Simulation summary

crystal, space group, system, functional, calculated E_gap [eV], observed
Mg2SbH, P4/nmm, -, DFT (LDA), 0.00, -
rhombohedral RbRhTe2, "R-3m, #166", -, M11-L, 1.31, -
Sc2S2Te, Immm, -, PBEsol0, 2.20, -
orthorhombic Cd2O4Sn, "Pbam, #55", -, HISS, 3.00, -
rhombohedral CsS2Y, "R-3m, #166", -, r2SCAN50, 5.54, -
orthorhombic AgPd2Pt2Sr, "Imm2, #44", -, HISS, 0.00, -
hexagonal AsBa, "P-6m2, #187", using the BaSb cell parameters, hybrid DFT (HSE06), 0.59, -
tetragonal Mo4N4Zr, "I4/m, #87", -, HSEsol, 0.00, -
tetragonal SSe3Ta4Zr4, "I4mm, #107", -, rev-vdW-DF2, 0.00, -
ZnBiI, Cmcm, -, DFT (PBEsol), 0.00, -
monoclinic As3Au4Ba2Ca2P, "Cm, #8", at 3 GPa, HISS, 0.00, -
orthorhombic Ga2SeTe2, "Imm2, #44", -, hybrid DFT (HSE06), 1.96, "Ga2SeTe2 (defect zincblende with ordered vacancy planes, F-43m): band gap = 1.22 eV (optical transmission and reflectance)"
rhombohedral CsLaSeTe, "R3m, #160", -, TASK, 3.07, -
trigonal Ag2Ga3, "P-3m1, #164", -, DFT (r2SCAN), 0.00, -
trigonal Se3SnTeZr, "P3m1, #156", -, DFT (r2SCAN), 0.00, -
Be2PN3, Cmc21, at 5 GPa, HISS, 7.10, -